We ran r²SCAN+U on K3FeO4 (Fmm2) and found that its highest magnetic moment on any atom is 2.33 μ_B, its magnetisation μ0M is 0.00 T and its min(E_non-FM) − EFM is -6.1 meV per magnetic atom.
We ran r²SCAN on LiCoF4 (P21) and found that its highest magnetic moment on any atom is 3.01 μ_B, its magnetisation μ0M is 0.00 T and its min(E_non-FM) − EFM is -76 meV per magnetic atom. Experimentally, LiCoF4 (P21/c) has an ordered moment of 3.62 μB (for Co, at 2 K, by neutron diffraction, on a powder).
We ran r²SCAN on K2NiAs2 (Cmcm) and found that its highest magnetic moment on any atom is 0.14 μ_B, its magnetisation μ0M is 0.04 T, its abs(P(EF)) is 49 % and its min(E_non-FM) − EFM is 7.1 meV per magnetic atom.
We ran r²SCAN+rVV10 on chromium(III) fluoride (No. 167) and found that its highest magnetic moment on any atom is 2.37 μ_B, its magnetisation μ0M is 0.00 T and its min(E_non-FM) − EFM is -9 meV per magnetic atom. When it is measured, the ordered moment is 3 μB (for Cr, 4.2 K).
We ran PBE on EuTa2O6 (No. 12) and found that its highest magnetic moment on any atom is 6.59 μ_B, its magnetisation μ0M is 0.61 T, its abs(P(EF)) is 83 % and its min(E_non-FM) − EFM is 1 meV per magnetic atom.
When Li4Fe3AlO8 (R-3m) is calculated with r²SCAN+U, the highest magnetic moment on any atom is 3.99 μ_B, the magnetisation μ0M is 0.00 T and the min(E_non-FM) − EFM is -7.2 meV per magnetic atom.
When Fr7Fe2Cl11 (No. 12) is calculated with r²SCAN+U+rVV10, the highest magnetic moment on any atom is 3.57 μ_B, the magnetisation μ0M is 0.00 T and the min(E_non-FM) − EFM is -1 meV per magnetic atom.
We ran r²SCAN+U on LiFeVO4F (No. 2) and found that its highest magnetic moment on any atom is 4.01 μ_B, its magnetisation μ0M is 0.00 T and its min(E_non-FM) − EFM is -44 meV per magnetic atom.
We ran r²SCAN on Ag2FeIO6 (No. 14) and found that its highest magnetic moment on any atom is 3.86 μ_B, its magnetisation μ0M is 0.00 T and its min(E_non-FM) − EFM is -48.4 meV per magnetic atom.
When SrVHO2 (No. 123) is calculated with r²SCAN, the highest magnetic moment on any atom is 1.26 μ_B, the magnetisation μ0M is 0.00 T and the min(E_non-FM) − EFM is -151 meV per magnetic atom. Experiment gives it an ordered moment of 1.56 μB (for V).
We ran r²SCAN on AlVBO4 (Pnma) and found that its highest magnetic moment on any atom is 2.06 μ_B, its magnetisation μ0M is 0.00 T and its min(E_non-FM) − EFM is -325 meV per magnetic atom.
When MnNbBO5 (C2/c) is calculated with r²SCAN+U, the highest magnetic moment on any atom is 4.12 μ_B, the magnetisation μ0M is 0.00 T and the min(E_non-FM) − EFM is -0.7 meV per magnetic atom.
We ran r²SCAN on LiEuF3 (No. 176) and found that its highest magnetic moment on any atom is 6.79 μ_B, its magnetisation μ0M is 1.44 T and its min(E_non-FM) − EFM is 2 meV per magnetic atom.
When BaCu2O3 (No. 51) is calculated with r²SCAN+rVV10, the highest magnetic moment on any atom is 0.55 μ_B and the magnetisation μ0M is 0.00 T.
We ran r²SCAN on Eu2OsH6 (No. 225) and found that its highest magnetic moment on any atom is 6.77 μ_B, its magnetisation μ0M is 1.55 T and its min(E_non-FM) − EFM is 15 meV per magnetic atom.
When MnB2O4 (No. 40) is calculated with r²SCAN+U, the highest magnetic moment on any atom is 4.27 μ_B, the magnetisation μ0M is 0.00 T and the min(E_non-FM) − EFM is -7 meV per magnetic atom.
When RbNaNi2F6 (P4mm) is calculated with r²SCAN+U, the highest magnetic moment on any atom is 1.73 μ_B, the magnetisation μ0M is 0.00 T and the min(E_non-FM) − EFM is -69.7 meV per magnetic atom.
We ran r²SCAN on Cs2AgF5 (P4/mmm) and found that its highest magnetic moment on any atom is 0.79 μ_B, its magnetisation μ0M is 0.00 T and its min(E_non-FM) − EFM is -54 meV per magnetic atom.
We ran r²SCAN+U on Tl3Mo2F9 (No. 160) and found that its highest magnetic moment on any atom is 1.64 μ_B, its magnetisation μ0M is 0.00 T and its min(E_non-FM) − EFM is -51 meV per magnetic atom.
We ran r²SCAN+U on FeVO(PO4) (No. 2) and found that its highest magnetic moment on any atom is 3.50 μ_B, its magnetisation μ0M is 0.00 T and its min(E_non-FM) − EFM is -7 meV per magnetic atom.
We ran r²SCAN+rVV10 on Rb2Mn3Te4 (No. 68) and found that its highest magnetic moment on any atom is 4.31 μ_B, its magnetisation μ0M is 0.00 T and its min(E_non-FM) − EFM is -222 meV per magnetic atom.
We ran r²SCAN+U+rVV10 on RaVHO2 (Cmcm) and found that its highest magnetic moment on any atom is 1.21 μ_B, its magnetisation μ0M is 0.00 T and its min(E_non-FM) − EFM is -114 meV per magnetic atom.
When Bi2CoFeO6 (No. 99) is calculated with HSE06, the highest magnetic moment on any atom is 3.74 μ_B, the magnetisation μ0M is 0.09 T and the min(E_non-FM) − EFM is -116 meV per magnetic atom.
We ran r²SCAN+rVV10 on RbNi3O6 (P63/mcm) and found that its highest magnetic moment on any atom is 0.78 μ_B and its magnetisation μ0M is 0.00 T.